Simulation summary

We ran HSE on an isolated sheet of SnPtS2Se2 and found that its calculated minimum vertical band gap is 1.891 eV.
We ran HSE on MnZrO3 (#148) and found that its calculated minimum vertical band gap is 4.580 eV and its largest single-site spin moment (m_max) is 4.574 μ_B.
We ran GLLB-SC on Ge4SSe2Te (Pm) (+2% uniaxial strain along [100]) and found that its calculated minimum vertical band gap is 1.303 eV.
We ran HSE06@PBE on CsLaS2 (#166) (sheared by +4.5% between the [0001] and [1-100] axes) and found that its calculated minimum vertical band gap is 3.620 eV.
When Sc7InN8 (P2/m) is calculated with PW91, the calculated minimum vertical band gap is 0.430 eV.
We ran PBE+D3 on AlGa3B4N4P4 (#187) and found that its calculated minimum vertical band gap is 0.464 eV.
When GaAl3N4 (#156) (-0.8% uniaxial strain parallel to [0001]) is calculated with GW (G₀W₀@PBE), the calculated minimum vertical band gap is 5.105 eV. Experiment gives GaAl3N4 (alloy, P63mc) a band gap of 5.2 eV (film, doped, 295 K, photoluminescence).
When beta-trisilicon tetranitride is calculated with PBE0@PBE, the calculated minimum vertical band gap is 6.669 eV. When Si3N4 (c (cubic), Fd-3m) is measured, the band gap is 4.8 eV.
When LuYO3 (#156) (-1% uniaxial strain parallel to [11-20]) is calculated with AM05, the calculated minimum vertical band gap is 4.470 eV.
We ran PBE0 on CoSbS (P213) and found that its calculated minimum vertical band gap is 2.323 eV. In the lab, CoSbS (Pbca) shows a band gap of 0.62 eV (single crystal, 10 K, absorption edge in optical conductivity).
We ran HSEsol on Al4Te2SeS (#156) and found that its calculated minimum vertical band gap is 2.025 eV.
We ran RPBE on Li2TaNbO6 (#146) (+3% equibiaxial strain in (0001), other strain components zero) and found that its calculated minimum vertical band gap is 4.050 eV.
When In3Ga2AlP6 (#5) (lattice parameters set to In3Ga2AlAs6 values) is calculated with HSEsol, the calculated minimum vertical band gap is 1.254 eV.
When ScGaO3 (#155) is calculated with GW (G₀W₀@PBE), the calculated minimum vertical band gap is 5.372 eV.
We ran HSE on magnesium metasilicate (#31) (pressure: 2 GPa) and found that its calculated minimum vertical band gap is 5.283 eV. Experiment gives MgSiO3 (enstatite, Pbca) at ambient pressure a band gap of 8.8 eV (300 K, normal-incidence specular reflectance).
When Zn3SSe2 (#36) (-3% biaxial strain parallel to (100)) is calculated with HSE06@PBE, the calculated minimum vertical band gap is 2.772 eV.